First-principles data

Crystal	Space group	Case	Method	Remark	Result	experiment
Al1 In1 O3	P6_3/mmc	(10-10)-oriented surface, 5.6 Å film	DFT (LDA)	doubtful: it includes the strain energy of another functional's geometry	surface energy 1.10 J/m2	-
3R-MoSe2	-	-	rVV10	-	mean electron effective mass 0.55 m_e	MoSe2 (1H monolayer, P63/mmc): electron mass 0.8 m_e (monolayer, temperature dependence of Shubnikov-de Haas oscillation amplitude)
Al	-	film, in (10-10) orientation,, about 7 Å thick, with Ru for the outermost Al	RPBE	doubtful	density of states within about 0.2 eV of the Fermi level 0.820 states/eV per atom	-
Cd1 Sb1 Se3	-	atomically thin sheet	DFT-PBEsol	-	electron affinity 4.86 eV	-
Ag1 Li1 Se1	P2_1	(100)-oriented surface, 12.3 Å film	DFT-PBE	-	ionization energy 4.93 eV	-
CoCu	P-6m2	(11-20) surface, 7.5 Å film	vdW-DF-cx	doubtful: it includes the strain energy of another functional's geometry	surface energy 2.62 J/m2	-
4H-SnS2	-	atomically thin sheet, 2 layers	PBE+D3(BJ)	-	cleavage energy 0.33 J/m2	-
C1 Ge2 Si9	P3m1	neutral point defect Si_Ge (site 2 of 2), 48-atom cell, from the pure elements	DFT-r2SCAN	doubtful: it includes the strain energy of another functional's geometry	formation energy -0.11 eV	-
ZrSiO4	I-4m2	(100) surface, 7.4 Å film	HSE06@PBE	-	calculated band gap 4.91 eV	bulk ZrSiO4 (body-centred tetragonal, I41/amd): band gap 6.5 eV (approximate experimental value)
As1 Ga3 P2	Imm2	(100)-oriented surface, 7.8 Å film	DFT-PBE	-	calculated smallest direct gap 1.356 eV	-
Bi1 Fe1 O6 Ru1 Ti1	R3	-	WC	-	net magnetic moment 0.48 μB/atom	-
O8 Ti1 V3	P2/m	-	DFT-r2SCAN	-	calculated band gap 0.00 eV	-